{"formula": "As1 Cl3", "case": "two-dimensional crystal", "xc": "GGA-PBEsol", "electron affinity (EA) [eV]": 4.26}
{"formula": "cubic NbN", "xc": "GGA-PBEsol", "elastic tensor component C44 [GPa]": 80.72, "experiment": "C44 = 117 GPa (295 K, neutron scattering)"}
{"formula": "ordered Ta0.25Nb0.75P", "sg": "C2, no. 5", "xc": "GGA-PBEsol", "shortest bond length from Nb to its first coordination sphere [angstrom]": 2.512, "largest Nb–ligand distance in the first coordination shell [angstrom]": 2.525}
{"formula": "C1 N2 Nb2 V1", "sg": "P-6m2, no. 187", "case": "lattice fixed to that of TaNb2CN2", "xc": "GGA-PBEsol", "density of electronic states g(E) within roughly 0.2 eV on either side of the Fermi level [states/eV per atom]": 0.478, "direction-averaged Drude plasma frequency [eV]": 3.534, "intraband plasma frequency ωp (E ∥ ab) [eV]": 4.201, "direction-averaged resistivity scaling figure of merit (ρ0λ) [10⁻¹⁶ Ω m²]": 15.34, "basal-plane ρλ [10⁻¹⁶ Ω m²]": 10.93, "out-of-plane (c-axis) ρλ product [10⁻¹⁶ Ω m²]": 79.35}
{"formula": "La1 Lu1 Ru6 Si4", "sg": "P6/mmm, no. 191", "case": "external pressure of 3 GPa", "xc": "PET-OMat-S (machine-learned potential)", "cell volume per atom [Å^3/atom]": 16.1}
{"formula": "O10 Ta3 V1", "sg": "Pm, no. 6", "case": "+1.6% (001) biaxial strain, out-of-plane dimension fixed", "xc": "GGA-PBE", "remark": "doubtful", "average electron effective mass [m0]": 3.10}
{"formula": "Hf1 Mo1 Se4", "sg": "P-3m1, no. 164", "case": "+1.5% (0001) biaxial strain, out-of-plane dimension fixed", "xc": "PBE+D3(BJ)", "avg. NN distance rNN [angstrom]": 2.617, "shortest bond length from Mo to its first coordination sphere [angstrom]": 2.579, "largest Mo–ligand distance in the first coordination shell [angstrom]": 2.582}
{"formula": "Cd4 S2 Se1 Te1", "sg": "Pmm2, no. 25", "case": "external pressure of 1.5 GPa", "xc": "rev-vdW-DF2", "density of electronic states g(E) within roughly 0.2 eV on either side of the Fermi level [states/eV per atom]": 0.168}
{"formula": "Pt1 Se4 Sn1", "case": "two-dimensional crystal, +0.75% in-plane biaxial strain", "xc": "GGA-PBEsol", "avg. NN distance rNN [angstrom]": 2.544, "distance between the outermost atomic planes [angstrom]": 2.975, "shortest bond length from Pt to its first coordination sphere [angstrom]": 2.512, "largest Pt–ligand distance in the first coordination shell [angstrom]": 2.515}
{"formula": "C1 N3 Nb3 V1", "sg": "Pmm2, no. 25", "xc": "GGA-PBE", "cell length a [angstrom]": 3.085, "lattice parameter b [angstrom]": 4.374, "lattice constant c [angstrom]": 6.209, "calculated density [g cm⁻³]": 7.603, "avg. NN distance rNN [angstrom]": 2.136, "shortest bond length from Nb to its first coordination sphere [angstrom]": 2.149}
{"formula": "Al1 B1 P2", "sg": "P-4m2, no. 115", "xc": "GGA-PBE", "elastic tensor component C33 [GPa]": 230.5, "elastic tensor component C44 [GPa]": 89.16}
{"formula": "ordered KCl0.8Br0.2", "sg": "R-3m, no. 166", "xc": "GGA-PBEsol", "calculated density [g cm⁻³]": 2.214, "avg. NN distance rNN [angstrom]": 3.141, "cell length a [angstrom]": 4.455, "lattice constant c [angstrom]": 54.63, "average K-site bond length (6 nearest neighbors) [angstrom]": 3.152}